Computed values

Formula; Space group; Method; Remark; V/N [Å3/atom]; observed
Cs₂Ag₂TiTe₄; P2; PET-MAD-S 1.6 (machine-learned potential); -; 36; -
Sr₂UNiO₆; Fm3̄m; HSE06; -; 14; -
TaPt₂Si₃; Pmc2₁; PBEsol; -; 15; -
Pt₃AgCu₄; Pmm2; HSE06; -; 14; -
CuHg2InSe4; Cm; MACE-MPA-0 (machine-learned potential); -; 28; -
Ta₃Ru₄Al; P4/mmm; TM; -; 15; -
ordered Sr₀.₅Ca₁.₅YO₃; Cm; MACE-MPA-0 (machine-learned potential); -; 15; -
LiAs; P2₁/c; PET-MAD-S 1.6 (machine-learned potential); -; 18; volume 18.01 Å³/atom (diffraction)
chalcopyrite ZnSnN₂; I4̄2d; HSE06; -; 13; -
SrCu₂AsSb; P4/nmm; PBEsol; -; 20; -
HgSe; Cm; PBEsol; -; 29; HgSe (F-43m): volume 28.07 Å³/atom (diffraction)
KCuH₂; C2/m; r2SCAN; -; 16; -
ordered Hf₀.₅Ti₀.₅SeTe; Cm; r²SCAN+D3(BJ); -; 26; -
ScPt₂Zn; P6₃/mmc; PBEsol; -; 17; -
Bi₂SSeCl₂; Cm; HSE06+D3; -; 30; -
RbPdF₆; R3̄m; r²SCAN+rVV10; -; 15; -
Ti₃Mo; Fm3̄m; AM05; doubtful; 16; -
Sn₄OF₆; P2₁2₁2₁; SevenNet-l3i5 (machine-learned potential); -; 21; -
Co3Pd; P-6m2; PBEsol; -; 12; -
NaZn₂GaO₄; I4̄2m; MACE-MPA-0+D3(BJ) (machine-learned potential); -; 13; -
La₄PtCu₃; Pmm2; r2SCAN; -; 25; -
CsAuS; Cmcm; PET-OMAD-S (machine-learned potential); -; 32; -
V₇Pt; I4/mmm; r2SCAN; -; 13; -
La₈Sb₅S₃; R3̄m; MACE-MPA-0 (machine-learned potential); -; 31; -
NiMoO4; Cmcm; PBEsol; -; 12; -
V₃C₂; P4/mbm; LDA; -; 9; -
Mg4Hf4Cu3AgZn4; P-43m; PET-OMat-S (machine-learned potential); -; 17; -
Ag2Cu3; P4/mmm; PBEsol; -; 13; -
SnGe3Se3Te; R3m; PBEsol; -; 24; -
Mg3FeO4; Pm-3m; SevenNet-l3i5 (machine-learned potential); -; 10; -
Ru₁₂Al₂Ga; I4/m; PBEsol; -; 13; -
B₂NP; P4̄m2; PET-OMat-S (machine-learned potential); -; 9; -